Simulation summary

According to r2SCAN+rVV10, Be2ZnP2 (Ibam) (no spin) has an average volume per atom of 15.3 Å³/atom.
At the DFT (PBE) level, Ni17Y2 (C2/m, monoclinic) shows an average volume per atom of 12.7 Å³/atom.
At the r2SCAN meta-GGA level, Rh2MnPb (Fm-3m) shows a ρ_calc of 12.10 g/cm³, a formation energy ΔEcp relative to the most competing phases of 0 meV/atom, a cohesion energy of 4.52 eV/atom and a DOS at the Fermi level of 0.32 per eV per atom.
At the DFT (PBE) level, ErMg3 (Fm-3m, cubic) (remark: 4f moments left out) shows a net magnetic moment μ of 0.00 μ_B/atom.
According to r2SCAN+rVV10, CsKNb2Se6 (Cm) has a calculated band-gap energy of 0.00 eV.
According to G0W0 with the Wannier-Mott model (from r2SCAN), NbTe4Tl3 (I-43m, cubic) has a lowest direct exciton energy (G0W0+BSE) of 2.05 eV.
According to r2SCAN meta-GGA, Bi2CaCd (I4/mmm, tetragonal) has a modulus of rigidity (G) of 21 GPa and a Young's modulus (Y) of 52 GPa.
According to DFT (PBE), B2OsTa2 (P4/mnc, tetragonal) has a ρ_calc of 15.86 g/cm³, a formation energy ΔEcp relative to the most competing phases of 12 meV/atom, a cohesion energy of 8.08 eV/atom and a DOS at the Fermi level of 0.41 per eV per atom.
According to DFT (PBE), ZrTa6Se2S (P4/nmm) has a net magnetic moment μ of 0.00 μ_B/atom.
At the HSE06 hybrid DFT level, B4CO6Si (F-43m, cubic) shows a calculated direct band gap of 5.63 eV.
According to DFT (PBE), K2O4S (P-3m1, trigonal) has a ρ_calc of 2.42 g/cm³, a formation energy ΔEcp relative to the most competing phases of 19 meV/atom and a cohesion energy of 4.32 eV/atom. Measurements on K2O4S (α) find a density of 2.66 g/cm³ (293 K).
At the DFT (PBEsol) level, CrH2 (Pnma, orthorhombic) shows a net magnetic moment μ of 0.00 μ_B/atom.
At the r2SCAN+D4 level, ZrCl3 (P-1) shows an average volume per atom of 24.9 Å³/atom. Experimentally, ZrCl3 (C2/m) has a volume of 40.84 Å³/atom (diffraction).
According to HSE06 hybrid DFT, C2Li2MgO6 (R-3, rhombohedral) has an average volume per atom of 9.4 Å³/atom.
At the r2SCAN meta-GGA level, ThCr2Si2-type GdIr2Si2 shows an average volume per atom of 16.6 Å³/atom.
According to r2SCAN+rVV10, EuHfO3 (Imma, orthorhombic) has an average volume per atom of 13.4 Å³/atom.
According to r2SCAN+U, GdMnO4 (I41/amd) has a net magnetic moment μ of 0.00 μ_B/atom.
At the r2SCAN meta-GGA level, KNiIO6 (P312) shows a ρ_calc of 4.12 g/cm³, a formation energy ΔEcp relative to the most competing phases of -8 meV/atom and a cohesion energy of 3.51 eV/atom.
According to r2SCAN+rVV10, CCl2W2 (P-3m1, trigonal) has a net magnetic moment μ of 0.00 μ_B/atom.
According to r2SCAN meta-GGA, EuH6LaNa (P3, trigonal) has a maximum local magnetic moment of 6.61 μ_B, a saturation magnetic polarisation Js of 0.68 T and an energetic preference for ferromagnetism over the lowest-lying alternative ordering of 3 meV per magnetic atom.
According to HSE06 hybrid DFT, Li2NaO4P (I-42m, tetragonal) has a calculated direct band gap of 8.07 eV, a ρ_calc of 2.64 g/cm³ and a formation energy ΔEcp relative to the most competing phases of 8 meV/atom. In experiments on Li2NaO4P (nalipoite, Pnma), the density is 2.58 g/cm³ (single crystal).
At the r2SCAN meta-GGA level, Ni3Sb4Tb2 (P-4m2, tetragonal) shows a ρ_calc of 8.62 g/cm³ and a DOS at the Fermi level of 0.451 per eV per atom.
According to HSE06 hybrid DFT, AcCuMgSe3 (Cmcm, orthorhombic) has a calculated band-gap energy of 2.01 eV.
At the r2SCAN+U fit to orders, mean field level, CrFe3O6 (R32, rhombohedral) (transition: Néel) shows a mean-field T_N from exchange constants fitted to magnetic orderings of 803 K.
At the r2SCAN+U level, CrLiO2 (Fd-3m, cubic) shows a net magnetic moment μ of 0.00 μ_B/atom.
According to r2SCAN+U, MnPd2F6 (P42/mnm) has a ρ_calc of 5.13 g/cm³.
According to r2SCAN+U, F6Mn2Na (Pc, monoclinic) (remark: the magnetic order is undecided) has a maximum local magnetic moment of 3.85 μ_B, a saturation magnetic polarisation Js of 0.89 T, a magnitude of the spin polarization at the Fermi level of 100 % and an energetic preference for ferromagnetism over the lowest-lying alternative ordering of 0.4 meV per magnetic atom.
According to r2SCAN linear response, mean field, cubic perovskite F3NiRb (transition: Néel) has a molecular-field Néel point from a linear-response calculation of 357 K.
According to r2SCAN+U, CoVO3 (P-1) has a ρ_calc of 5.21 g/cm³.
At the r2SCAN+rVV10 level, TlAuS (Imma) shows an E_f of -0.11 eV/atom.
At the r2SCAN meta-GGA level, Y3Zn (221) (Pm-3m, cubic) shows a surface energy per unit area of 0.85 J m⁻².
At the r2SCAN+rVV10 level, K2S3Ti (Cmcm, orthorhombic) shows an energy released on O2 uptake of 5.40 eV per molecule and a first-step O2 uptake by mass of 15.6 %.